Simulation summary

compound  space group  case  functional  remark  result  measured
δ-MoN  P63mc  (0001)-plane biaxial strain: -1%  LDA  -  volume 9.6 Å³/atom  unstrained MoN (P63mc): volume = 10.01 Å³/atom (diffraction)
IrPd2NiSi4  Pm  -  PBE  -  E_form -0.54 eV/atom  -
indium aluminum oxide (InAlO3)  R3  -  HSE06@PBE  -  computed energy band gap 4.26 eV  -
intermetallic MnFe2Pd4Ni5  Pmm2  -  PBE  -  electronic DOS in a window of about ±0.4 eV centered on the Fermi energy 0.762 states/eV per atom; spin polarization P close to the Fermi level -47.78 %; maximum spin magnetic moment on a single atom 3.617 μB  -
intermetallic NbW  Cmmm  -  PBE  doubtful: it includes the strain energy of another functional's geometry  E_form -0.04 eV/atom  -
TaIr6GeSi  P-6  -  PW91  -  E_form -0.21 eV/atom  -
2H-GaAs  -  -  PBE  -  E_form -0.34 eV/atom  GaAs (F-43m): formation enthalpy = -0.369 eV/atom (298 K)
Ba2CaB2O6  C2/m  -3% biaxial strain in the (001) plane  PET-OMAD-S (machine-learned potential)  -  volume 13.3 Å³/atom  unstrained Ba2CaB2O6 (C2/m): volume = 13.76 Å³/atom (diffraction)
β-Ge3N4  P63/m  +1.2% biaxial strain in the (0001) plane  HSE06@PBE  -  computed energy band gap 3.14 eV  -
intermetallic TiTaAl2  P4/mmm  -  PET-OMAD-S (machine-learned potential)  -  E_form -0.33 eV/atom  -
theta-TaN  -  uniaxially strained by +0.8% along [1-100]  MACE-MPA-0 (machine-learned potential)  without LO-TO splitting  ω_max(Γ) 441 cm^-1  -
intermetallic SrCo2  Fd-3m  -  LDA  -  C12 75.58 GPa; C44 23.50 GPa; Voigt-Reuss-Hill Poisson ratio ν_VRH 0.386; polycrystalline P-wave velocity 3.984 km s⁻¹; polycrystalline transverse sound velocity 1.717 km s⁻¹; θD from elastic constants 232.6 K  -
zirconium iodide (ZrI4)  P-43m  (001)-plane biaxial strain: +1%  LDA  -  computed energy band gap 2.25 eV  -
ordered TiPtGe0.5Si0.5  P-4m2  -  PW91  -  softest optical mode frequency at q = 0 (negative if unstable) 110.5 cm^-1  -
MnPTe3  C2/m  (001)-plane biaxial strain: -3%  vdW-DF  -  net spin moment 0.00 Bohr magnetons per atom  -
intermetallic Al2Re  P-3m1  -  PBEsol  -  C44 37.01 GPa  -
indium gallium aluminum nitride (In2GaAl3N6)  P3m1  pressurized to 10 GPa  PBE  -  volume 11.9 Å³/atom  -
barium zirconium tin oxide (Ba2ZrSnO6)  P4/mmm  -  PBEsol  -  polycrystalline shear modulus in the Voigt-Reuss-Hill approximation 96.84 GPa; Hill Young's modulus EH 241.2 GPa; C11 287.4 GPa; C12 103.8 GPa; C13 85.65 GPa  -
barium lead titanium oxide (BaPbTi2O6)  P4/mmm  pressurized to 5 GPa  PET-OMAD-S (machine-learned potential)  -  volume 12.0 Å³/atom  -
BiSbSe2Te  -  freestanding sheet  revPBE  -  computed minimum vertical band gap 1.224 eV  -
NbTiCSi  R3m  -  r2SCAN  -  density ρ 5.517 g/cc; mean nearest-neighbour distance 2.287 Å; lattice parameter a 3.077 Å; unit cell dimension c 19.91 Å; mean distance d_avg of the 3 nearest atoms from the Ti site 2.099 Å  -
PbGe2Se3  Immm  -  r2SCAN  -  density ρ 6.601 g/cc; mean nearest-neighbour distance 2.823 Å; lattice parameter a 4.086 Å; b-axis lattice constant 5.845 Å; unit cell dimension c 12.41 Å; mean distance d_avg of the 6 nearest atoms from the Se site 2.916 Å  -
Ruddlesden-Popper TiSr2O4  I4/mmm  pressurized to 2 GPa  GLLB-SC  -  directionally averaged hole effective mass (harmonic mean) 1.745 mₑ  -
rubidium cadmium nickel fluoride (Rb2Cd3NiF10)  P-1  -  PBE+U  -  net spin moment 0.12 Bohr magnetons per atom  -